Calculated properties

optB88-vdW predicts that HfW3 in P4/mmm has a formation energy per atom of 0.04 eV atom⁻¹.
GGA-PBEsol predicts that Ti2Pt2Au2InAl in P-4m2 (on the lattice of Ti2Pt2Cu2InAl) has an electronic density of states near the Fermi level (within about 0.2 eV) of 0.570 states/eV per atom.
r²SCAN gives LaLuCu2O2Te2 in P4mm, #99 a static ε_r of 20.9.
r²SCAN predicts that Zr6CN5 in P-3m1, #164 (same cell size and shape as Ti6CN5) has an intrinsic resistivity at 300 K of 7.6 μΩ cm.
LDA gives MoNiAl2 in Fm-3m, #225 (remark: without LO-TO splitting) a maximum zone-center phonon frequency (no LO-TO splitting) of 338 cm^-1.
PET-OMAD-S (machine-learned potential) predicts that In5Ga2N3As4 in R3m, #160 has a mean atomic volume of 20.9 Å^3/atom.
GGA-PBEsol predicts that Sr2AlO3H in I4mm (+1.5% biaxial strain in the (110) plane) has a mean atomic volume of 13.0 Å^3/atom.
GGA-PBEsol gives Mg4Mn4Si3Ge in I4mm (+0.5% uniaxial strain along [110]) (remark: not the ground state) a lowest zone-centre optic mode frequency (negative when imaginary) of 113.3 cm^-1.
CHGNet 0.3.0 (machine-learned potential) predicts that AuAg2 in C2/m (-2.25% biaxial strain in the (001) plane) has a lowest zone-centre optic mode frequency (negative when imaginary) of 40.22 cm^-1.
HSE06+BSE predicts that NaIn2GaF6 in Fm-3m, #225 has a RI at 589 nm (incl. excitons) of 2.155.
r²SCAN predicts that Al3NAs2 in I-4m2, #119 has a mean atomic volume of 17.7 Å^3/atom.
optB86b-vdW predicts that MgSi in Pnma, #62 has an electronic density of states near the Fermi level (within about 0.4 eV) of 0.288 states/eV per atom.
MACE-MPA-0 (machine-learned potential) gives PdCuIn2 in P-3m1, #164 a mean atomic volume of 20.2 Å^3/atom.
PET-OMat-S (machine-learned potential) gives CdInGaTe4 in I-4, #82 a mean atomic volume of 35.3 Å^3/atom.
PET-OMAD-S (machine-learned potential) gives Mg3Hg2ZnS6 in P3m1 a lowest zone-centre optic mode frequency (negative when imaginary) of 20.25 cm^-1.
In the lab, Fe (Im-3m) shows a volume of 11.76 Å³/atom (298 K, diffraction). revTPSS gives ω-Fe a mean atomic volume of 11.6 Å^3/atom.
rMS-RPBEl predicts that LaYAl2 in P4/mmm (remark: doubtful) has a mean Fermi velocity ⟨v_F⟩ of 4.586 10⁵ m/s.
r²SCAN predicts that CaLaAsTe in R3m, #160 has a formation energy per atom of -1.84 eV atom⁻¹.
r2SCAN+D3(BJ)-ATM predicts that Ba2CuO2F in R-3m, #166 (ε_biax = +2% in the (0001) plane, all other strains zero) has a static ε_r of 13.0.
LDA predicts that Ba3AlO in Pm-3m, #221 has a mean atomic volume of 30.6 Å^3/atom.
PET-OMAD-S (machine-learned potential) gives PdIn2 in Fm-3m, #225 a mean atomic volume of 21.4 Å^3/atom.
r²SCAN predicts that Na2KPdCl5F in Cm has a formation energy per atom of -1.60 eV atom⁻¹.
r2SCAN+SOC predicts that AgCdSn in I4mm, #107 has a formation energy per atom of 0.09 eV atom⁻¹.
GGA-PBEsol predicts that Hg3ZnSTe3 in R3m, #160 has a formation energy per atom of -0.22 eV atom⁻¹.
r²SCAN gives SrCa2PbTeSe3 in Pm, #6 a static ε_r of 23.5.
vdW-DF3-opt2 gives WGe in P4/nmm, #129 (remark: without LO-TO splitting) a maximum zone-center phonon frequency (no LO-TO splitting) of 224 cm^-1.
r2SCAN+rVV10 gives TlYTe2 in R3m a mean atomic volume of 34.6 Å^3/atom.
Measurements on unstrained MgSiO3 (enstatite, Pbca) find a band gap of 8.8 eV (300 K, normal-incidence specular reflectance). HSE06 gives akimotoite (MgSiO3) in R-3 (+1.5% uniaxial strain along [0001]) a computed smallest direct gap of 8.166 eV.
TASK gives ScInNb2O8 in P2 (remark: doubtful) a m_h* (harmonic average over directions) of 2.381 mₑ.
r2SCAN-L predicts that Li2SrSnTe2Se2 in Fmm2, #42 has a formation energy per atom of -1.10 eV atom⁻¹.
MACE-MPA-0 (machine-learned potential) predicts that AgInTe2O8 in C2/m, #12 has a mean atomic volume of 17.3 Å^3/atom.
BLYP gives CaPd2GeSi in I4mm, #107 a formation energy per atom of -0.69 eV atom⁻¹.